Simulation summary

half-Heusler AuMnSn, double counting: following, bands: r2scan, kelvin: 600, wavelength: 5000 by r²SCAN+DMFT at 600 K => Eg from paramagnetic DMFT optics 0.0 eV, DMFT-calculated reflectivity R at λ = 5000 nm 91 %, DMFT-calculated linear absorption coefficient for 5000 nm light 45.6 per μm, optical spectral weight ratio SW_DMFT/SW_band (0.5 eV cutoff) 231 %, DMFT solar absorptance of a flat metal surface 43 %, daylight transmittance of a 10 nm film of the metal from dynamical mean-field theory 40 %
B6CoEr2 (P4/mbm, #127), double counting: fixed, bands: r2scan, kelvin: 600, wavelength: 5000 by r²SCAN+DMFT at 600 K with a fixed double counting (remark: 4f levels left out) => Eg from paramagnetic DMFT optics 0.0 eV, DMFT-calculated reflectivity R at λ = 5000 nm 89 %, DMFT-calculated linear absorption coefficient for 5000 nm light 30.2 per μm, optical spectral weight ratio SW_DMFT/SW_band (0.5 eV cutoff) 96 %, solar-weighted absorptance of a smooth, flat surface from dynamical mean-field theory 46 %, daylight transmittance of a 10 nm film of the metal from dynamical mean-field theory 34 %
MgN3Ti2 (C2/m, #12), double counting: following, bands: r2scan, kelvin: 600, wavelength: 5000 by r²SCAN+DMFT at 600 K with no U on the anions => Eg from paramagnetic DMFT optics 0.0 eV, DMFT-calculated reflectivity R at λ = 5000 nm 94 %, DMFT-calculated linear absorption coefficient for 5000 nm light 40.9 per μm, optical spectral weight ratio SW_DMFT/SW_band (0.5 eV cutoff) 90 %, solar-weighted absorptance of a smooth, flat surface from dynamical mean-field theory 60 %, daylight transmittance of a 10 nm film of the metal from dynamical mean-field theory 70 %
As2Co2K (I4/mmm, #139), double counting: fixed, bands: r2scan, kelvin: 600, wavelength: 5000 by r²SCAN+DMFT at 600 K with no U on the anions and a fixed double counting => Eg from paramagnetic DMFT optics 0.0 eV, DMFT-calculated reflectivity R at λ = 5000 nm 83 %, DMFT-calculated linear absorption coefficient for 5000 nm light 27.7 per μm, optical spectral weight ratio SW_DMFT/SW_band (0.5 eV cutoff) 97 %, solar-weighted absorptance of a smooth, flat surface from dynamical mean-field theory 55 %, daylight transmittance of a 10 nm film of the metal from dynamical mean-field theory 46 %; vs measured: As2Co2K (I4/mmm): band gap = 0 eV (a metal, no gap)
CuNiO4V (Cmcm, #63), double counting: following, bands: r2scan, kelvin: 600, wavelength: 633 by r²SCAN+DMFT at 600 K with no U on the anions => Eg from paramagnetic DMFT optics 2.0 eV, DMFT-calculated reflectivity R at λ = 633 nm 23 %, DMFT-calculated linear absorption coefficient for 633 nm light 0.0 per μm, threshold energy hν for an absorption coefficient of 5 per μm (insulator, DMFT) 2.2 eV, fraction of incident solar energy absorbed by the 200 nm insulating layer in DMFT 31 %
Co4Mn3Sb4Sc (P-43m, #215), double counting: fixed, bands: r2scan, kelvin: 600, wavelength: 5000 by r²SCAN+DMFT at 600 K with no U on the anions and a fixed double counting => Eg from paramagnetic DMFT optics 0.0 eV, DMFT-calculated reflectivity R at λ = 5000 nm 73 %, DMFT-calculated linear absorption coefficient for 5000 nm light 15.8 per μm, optical spectral weight ratio SW_DMFT/SW_band (0.5 eV cutoff) 66 %, solar-weighted absorptance of a smooth, flat surface from dynamical mean-field theory 47 %, daylight transmittance of a 10 nm film of the metal from dynamical mean-field theory 31 %
As4Li5Mn3 (P-43m, #215), double counting: fixed, bands: r2scan, kelvin: 600, wavelength: 5000 by r²SCAN+DMFT at 600 K with no U on the anions and a fixed double counting => Eg from paramagnetic DMFT optics 0.0 eV, DMFT-calculated reflectivity R at λ = 5000 nm 68 %, DMFT-calculated linear absorption coefficient for 5000 nm light 12.7 per μm, optical spectral weight ratio SW_DMFT/SW_band (0.5 eV cutoff) 35 %, solar-weighted absorptance of a smooth, flat surface from dynamical mean-field theory 62 %, daylight transmittance of a 10 nm film of the metal from dynamical mean-field theory 46 %
O4TaTi (Cmmm, #65), double counting: following, bands: r2scan, kelvin: 600, wavelength: 5000 by r²SCAN+DMFT at 600 K with no U on the anions => Eg from paramagnetic DMFT optics 0.0 eV, DMFT-calculated reflectivity R at λ = 5000 nm 69 %, DMFT-calculated linear absorption coefficient for 5000 nm light 12.5 per μm, optical spectral weight ratio SW_DMFT/SW_band (0.5 eV cutoff) 90 %, solar-weighted absorptance of a smooth, flat surface from dynamical mean-field theory 80 %, daylight transmittance of a 10 nm film of the metal from dynamical mean-field theory 84 %
Fe3Y (R-3m, #166), double counting: fixed, bands: r2scan, kelvin: 600, wavelength: 5000 by r²SCAN+DMFT at 600 K with a fixed double counting => Eg from paramagnetic DMFT optics 0.0 eV, DMFT-calculated reflectivity R at λ = 5000 nm 84 %, DMFT-calculated linear absorption coefficient for 5000 nm light 29.1 per μm, optical spectral weight ratio SW_DMFT/SW_band (0.5 eV cutoff) 85 %, solar-weighted absorptance of a smooth, flat surface from dynamical mean-field theory 35 %, daylight transmittance of a 10 nm film of the metal from dynamical mean-field theory 23 %
Co2Ge2K (I4/mmm, #139), double counting: fixed, bands: r2scan, kelvin: 600, wavelength: 5000 by r²SCAN+DMFT at 600 K with a fixed double counting => Eg from paramagnetic DMFT optics 0.0 eV, DMFT-calculated reflectivity R at λ = 5000 nm 88 %, DMFT-calculated linear absorption coefficient for 5000 nm light 24.9 per μm, optical spectral weight ratio SW_DMFT/SW_band (0.5 eV cutoff) 87 %, solar-weighted absorptance of a smooth, flat surface from dynamical mean-field theory 52 %, daylight transmittance of a 10 nm film of the metal from dynamical mean-field theory 32 %
AlCo2Pr2 (C2/c, #15), double counting: fixed, bands: r2scan, kelvin: 600, wavelength: 5000 by r²SCAN+DMFT at 600 K with a fixed double counting (remark: 4f levels left out) => Eg from paramagnetic DMFT optics 0.0 eV, DMFT-calculated reflectivity R at λ = 5000 nm 82 %, DMFT-calculated linear absorption coefficient for 5000 nm light 25.2 per μm, optical spectral weight ratio SW_DMFT/SW_band (0.5 eV cutoff) 101 %, solar-weighted absorptance of a smooth, flat surface from dynamical mean-field theory 35 %, daylight transmittance of a 10 nm film of the metal from dynamical mean-field theory 18 %
AsFeLi (P4/nmm, #129), double counting: fixed, bands: r2scan, kelvin: 600, wavelength: 5000 by r²SCAN+DMFT at 600 K with no U on the anions and a fixed double counting => Eg from paramagnetic DMFT optics 0.0 eV, DMFT-calculated reflectivity R at λ = 5000 nm 67 %, DMFT-calculated linear absorption coefficient for 5000 nm light 15.0 per μm, optical spectral weight ratio SW_DMFT/SW_band (0.5 eV cutoff) 84 %, solar-weighted absorptance of a smooth, flat surface from dynamical mean-field theory 55 %, daylight transmittance of a 10 nm film of the metal from dynamical mean-field theory 45 %
LaMn2Sn2Sr (P4mm, #99), double counting: fixed, bands: r2scan, kelvin: 600, wavelength: 5000 by r²SCAN+DMFT at 600 K with a fixed double counting => Eg from paramagnetic DMFT optics 0.0 eV, DMFT-calculated reflectivity R at λ = 5000 nm 65 %, DMFT-calculated linear absorption coefficient for 5000 nm light 11.4 per μm, optical spectral weight ratio SW_DMFT/SW_band (0.5 eV cutoff) 49 %, solar-weighted absorptance of a smooth, flat surface from dynamical mean-field theory 54 %, daylight transmittance of a 10 nm film of the metal from dynamical mean-field theory 33 %
SmTiN2 (Pmmn), double counting: following, bands: r2scan, kelvin: 600, wavelength: 5000 by r²SCAN+DMFT at 600 K with no U on the anions (remark: 4f levels left out) => Eg from paramagnetic DMFT optics 0.0 eV, DMFT-calculated reflectivity R at λ = 5000 nm 92 %, DMFT-calculated linear absorption coefficient for 5000 nm light 34.7 per μm, optical spectral weight ratio SW_DMFT/SW_band (0.5 eV cutoff) 99 %, solar-weighted absorptance of a smooth, flat surface from dynamical mean-field theory 58 %, daylight transmittance of a 10 nm film of the metal from dynamical mean-field theory 52 %
B2MnW2 (P4/mbm, #127), double counting: fixed, kelvin: 600, wavelength: 633 by r²SCAN+DMFT at 600 K with a fixed double counting => Eg from paramagnetic DMFT optics 0.0 eV, DMFT-calculated reflectivity R at λ = 633 nm 57 %
CaFeH3 (Pm-3m, #221), double counting: fixed, bands: r2scan, kelvin: 600, wavelength: 5000 by r²SCAN+DMFT at 600 K with a fixed double counting => Eg from paramagnetic DMFT optics 0.0 eV, DMFT-calculated reflectivity R at λ = 5000 nm 81 %, DMFT-calculated linear absorption coefficient for 5000 nm light 21.6 per μm, optical spectral weight ratio SW_DMFT/SW_band (0.5 eV cutoff) 49 %, solar-weighted absorptance of a smooth, flat surface from dynamical mean-field theory 71 %, daylight transmittance of a 10 nm film of the metal from dynamical mean-field theory 82 %